compound & space group & system & theory & remark & maximum zone-center phonon frequency (no LO-TO splitting) [cm^-1] & experiment \\
\hline
TiGe₂O₆ & C222 & - & DFT (PBE) & without LO-TO splitting & 970 & - \\
AuTlTe₂ & I4̄m2 & -2.25% biaxial strain in the (001) plane & DFT (PBEsol) & without LO-TO splitting & 139 & - \\
CuIn₅Se₈ & F4̄3m & - & r2SCAN meta-GGA & without LO-TO splitting & 216 & - \\
SnSSe & - & sheet & DFT (PBE) & without LO-TO splitting & 321 & - \\
cubic CeO₂ & - & - & DFT (PBEsol) & without LO-TO splitting & 435 & highest zone-centre phonon = 465 cm⁻¹ (fluorite) \\
NaCl & - & +3% uniaxial strain along [111], other dimensions held & DFT (PBEsol) & without LO-TO splitting & 161 & NaCl (Fm-3m): highest zone-centre phonon = 164 cm⁻¹ (film, far-infrared transmission) \\
LaLuAl₂O₆ & I4̄2m & - & SevenNet-l3i5 (machine-learned potential) & without LO-TO splitting & 726 & - \\
Ag₃CuAu₈ & C222 & - & MACE-MPA-0 (machine-learned potential) & without LO-TO splitting & 197 & - \\
ScAlN2 & P3m1 & on the lattice of InAlN2 & DFT (PBEsol) & without LO-TO splitting & 629 & - \\
MgYAuPb & F4̄3m & +1% biaxial strain in the (001) plane & SevenNet-0 (machine-learned potential) & without LO-TO splitting & 177 & - \\
Pb₂BiTaO₆ & P4/mmm & - & MACE-MPA-0 (machine-learned potential) & without LO-TO splitting & 759 & - \\
CdHgSeTe & P3m1 & - & DFT (PBE) & without LO-TO splitting & 162 & - \\
YTaO4 & P-4m2 & on the lattice of InTaO4 & SevenNet-0 (machine-learned potential) & without LO-TO splitting & 672 & unstrained YTaO4 (C2/c): highest zone-centre phonon = 825 cm⁻¹ (powder, Raman at room temperature) \\
Ga₃P₂As & P3m1 & - & r2SCAN meta-GGA & without LO-TO splitting & 374 & - \\
1T-GeSe2 & P-3m1 & on the lattice of SnSe2 & optB88-vdW & without LO-TO splitting & 230 & - \\
SrAgSeCl & P4/nmm & - & PET-MAD-S 1.6 (machine-learned potential) & without LO-TO splitting & 255 & - \\